[MS2] intermetallic NiAlIn (F-43m, cubic) (remark: doubtful: it includes the strain energy of another functional's geometry): energy of mixing from NiIn2 and NiAl2 in the Fm-3m structure = 58.21 meV/atom
[DFT (PBEsol)] Cu2S2SiTe (Imm2, orthorhombic), at a pressure of 16 GPa (remark: without LO-TO splitting): highest zone-center phonon = 603 cm⁻¹
[DFT (LDA)] gallium(III) arsenate (I4_1/amd, tetragonal): mean electronic relative permittivity = 4.340, long-wavelength refractive index (mean over directions) = 2.083, birefringence (extraordinary less ordinary index) = 0.154
[DFT (PBEsol)] ClSSrTl (R3m, rhombohedral): electron effective mass = 0.32 electron masses
[DFT (r2SCAN)] GdAgO (P4/nmm): bulk modulus = 73 GPa
[PET-OMat-S (machine-learned potential)] cubic potassium metatantalate: volume = 13 Å³ per atom; vs measured: volume 12.69 Å³/atom (298 K, diffraction)
[DFT (r2SCAN)] intermetallic WCuNi2 (I-4m2, tetragonal): density = 12.68 g/cm³, mean distance to the nearest neighbour = 2.546 Å, lattice constant a = 3.600 Å, lattice constant c = 7.367 Å, mean distance from the Cu site to its 12 nearest neighbours = 2.566 Å
[DFT (r2SCAN)] tin silicide (SnSi7) (Pm, monoclinic): volume = 22 Å³ per atom
[DFT (PBEsol)] BaN2O8Zr (P-3m1, trigonal): lowest optical phonon at the zone centre (negative if imaginary) = -143.1 cm⁻¹, mean electronic relative permittivity = 3.590, long-wavelength refractive index (mean over directions) = 1.895, birefringence (extraordinary less ordinary index) = -0.047
[DFT (r2SCAN)] HfTa2AlC4 (Pmmm): formation energy = -0.6 eV per atom
[DFT (PBEsol)] Ge5Pb4Si (Cm, monoclinic): volume = 29 Å³ per atom
[r²SCAN+D3(BJ)] scandium indium oxide (Sc3InO6) (R-3, rhombohedral) (remark: without LO-TO splitting): highest zone-center phonon = 682 cm⁻¹
[HSE03] barium copper arsenide (BaCu2As2) (P4/nmm, tetragonal), +2.4% shear, axes [001] and [100]: computed band gap = 0.0 eV
[DFT (r2SCAN)] SSe3Sr5Te (Cm, monoclinic): mean electronic relative permittivity = 4.756, long-wavelength refractive index (mean over directions) = 2.181
[DFT (PBEsol)] intermetallic YZrIr2Al (I-4m2, tetragonal): volume = 19 Å³ per atom
[EAM (force field)] intermetallic TiFeNiAl (F-43m, cubic): longitudinal speed of sound in a polycrystal = 5.258 km/s, transverse speed of sound in a polycrystal = 2.403 km/s, elastic Debye temperature = 335.4 K
[DFT (PBEsol)] intermetallic Ti6Cu2RuZn3 (Cmmm, orthorhombic): formation energy = -0.2 eV per atom
[DFT (PBEsol)] barium aluminum tantalate (P4/mmm, tetragonal): volume = 13 Å³ per atom
[DFT (PBEsol)] sodium yttrium scandium sulfide (Na2YScS4) (P2/m, monoclinic): hole mass (harmonic mean over directions) = 0.506 m_e, shear modulus (Hill average) = 33.84 GPa, Young's modulus (Hill average) = 83.40 GPa, highest zone-centre vibration of the computed cell = 305.5 cm⁻¹, Poisson's ratio (Hill average) = 0.232, longitudinal speed of sound in a polycrystal = 5.630 km/s
[DFT (PBEsol)] As4B4GaSb (Imm2, orthorhombic): volume = 16 Å³ per atom
[EV93] AsBaO8PZr (Cm, monoclinic), biaxially strained by -2.4% in the (001) plane: mean electronic relative permittivity = 3.102, long-wavelength refractive index (mean over directions) = 1.761
[PET-MAD-S 1.6 (machine-learned potential)] Ca2HfP3SbZr (Pm, monoclinic), +1% biaxial strain in (001), no Poisson relaxation (remark: without LO-TO splitting): highest zone-center phonon = 304 cm⁻¹
[LAK] chromium nickel fluoride (CrNiF6) (R-3, rhombohedral): largest spin moment on one atom = 2.051 μB
[hybrid DFT (HSE06)] magnesium zinc oxide (MgZn3O4) (P3m1, trigonal): computed band gap = 2.9 eV; vs measured: Mg0.25Zn0.75O (alloy, wurtzite, P63mc): band gap 3.8 eV (film, 300 K, optical absorption)